Computed values

DFT-HSE06 predicts that CdRh$_{2}$O$_{4}$ in Fd$\bar{3}$m has a theoretical smallest direct band-gap energy E$_{g}$,dir of 2.75 eV.
r²SCAN+rVV10 predicts that Ga3AlSbAs3 in P63mc has a net magnetic moment μ of 0.00 μB/atom.
DFT-r2SCAN gives TbPdSb$_{2}$ in P4/nmm a V/N of 23.5 Å^3/atom.
PET-MAD (on structures that it relaxed, not DFT) gives the Gd$_{2}$RuPd (110) surface in Fm$\bar{3}$m an energy barrier for dissociating gaseous N$_{2}$ on the surface from a machine learning force field (MLFF), with structures optimised by the same model of 0.22 eV and a MLIP activation barrier E$_{a}$ for dissociation of adsorbed N$_{2}$ at MLIP-optimized geometries of 1.51 eV.
r²SCAN+rVV10 gives CdCl$_{2}$ in R$\bar{3}$m a net magnetic moment μ of 0.00 μB/atom.
DFT-r2SCAN gives PtZnSi in P4/nmm a net magnetic moment μ of 0.00 μB/atom.
a hybrid's calculation of manganese's light (HSE06 ΔSCF on r²SCAN+U's structure, scaled to measurement) gives LiSr$_{3}$SbO$_{6}$ in R$\bar{3}$c an E(²E) of Mn⁴⁺ of 1.81 eV.
DFT-r2SCAN gives β-HfB$_{2}$O$_{5}$ a theoretical E$_{gap}$ of 5.01 eV.